Calculations on MnGa4 (space group Pnnm) with WC (remark: not the ground state) yield a density of states within about 0.2 eV of the Fermi energy of 0.444 states/eV per atom, a spin polarization near E_F of -13.01 % and a largest on-site spin moment of 3.297 Bohr magnetons. In experiments on MnGa4 (Im-3m), the ordered moment is 0.8 μB (for Mn, at 1.5 K, by neutron powder diffraction, on a polycrystal).

Calculations on In3Ga2AlP6 (space group No. 21) with PET-OMAD-S (machine-learned potential) yield a formation energy from the elements of -0.31 eV per atom.

With evGW@r2SCAN, we obtain for SrGaPO (space group No. 156) (in the unit cell of BaGaPO) a theoretical bandgap energy of 2.87 eV.

With PBEsol, we obtain for GaS (space group No. 58) (remark: without LO-TO splitting) an ω_max(Γ) of 389 1/cm. When GaS (β, P63/mmc) is measured, the highest zone-centre phonon is 360.6 cm⁻¹ (single crystal, 298 K, A1g, highest Raman-active mode, Raman scattering).

Calculations on VW4 (space group No. 166) with PBEsol+DMFT yield a largest long-lived d-shell local moment in the paramagnetic state of 0.068 Bohr magnetons, an instantaneous d-shell moment (maximum over sites) of 1.788 Bohr magnetons and a quasiparticle mass enhancement of 1.066.

With vdW-DF2, we obtain for double perovskite Ba2LuSbO6 a formation energy from the elements of -2.98 eV per atom.

Calculations on CoAlRuCu (space group No. 139) with PBEsol yield a compression modulus of 195 GPa.

With PBEsol, we obtain for double perovskite MgLa2GeO6 an ε_s of 27.7.

Calculations on InGa2AlSb4 (space group No. 38) with PET-OMat-S (machine-learned potential) yield a min. optical phonon freq. at Γ (imag. as negative) of 31.35 1/cm, an average κ_L at 300 K of 11.44 W m-1 K-1 and an average lattice thermal conductivity of the isotopically pure crystal at 300 K of 11.55 W m-1 K-1.

With SOGGA11, we obtain for LiRbNa2S2 (space group No. 99) a min. optical phonon freq. at Γ (imag. as negative) of -413.8 1/cm, a ⟨ε_∞⟩ of 4.006, a direction-averaged n(0) of 2.002 and a n_e − n_o of -0.134.

Calculations on Mg2ZnSeTe2 (space group No. 119) with PBEsol yield a formation energy from the elements of -0.79 eV per atom.

Calculations on Cd3GeI8 (space group No. 166) ((0001)-plane biaxial strain: +1%, cell clamped out of plane) with rVV10 yield a theoretical smallest direct gap of 1.867 eV.

Calculations on NiTe2 (space group No. 58) with r2SCAN yield a calculated density of 7.628 g/cm³, a mean nearest-neighbour (NN) spacing of 2.609 Å, an a-axis length of 5.358 Å, a b lattice parameter of 6.500 Å, a lattice parameter c of 3.924 Å and a ⟨d⟩ from the Te site to its 4 NNs of 2.714 Å. When NiTe2 (melonite, P-3m1) is measured, the density is 7.35 g/cm³ (specific gravity of mineral).

Calculations on NaBiSeTe (space group No. 160) with WC (remark: doubtful) yield a hole conductivity effective mass (directional harmonic mean) of 0.549 m_e.

With MACE-MPA-0+D3(BJ) (machine-learned potential), we obtain for Y2OS2 (space group No. 36) a modulus of rigidity (Hill average) of 44.72 GPa, a Hill Young's modulus E_H of 115.4 GPa, a ν_VRH of 0.290, a longitudinal wave velocity of the polycrystalline aggregate of 5.823 km/s, a v_t (polycrystal) of 3.164 km/s and an elastic-constant Debye temperature T_D of 392.6 K.

Calculations on Ca4I5Cl3 (space group No. 8) with rVV10 yield a compression modulus of 16 GPa.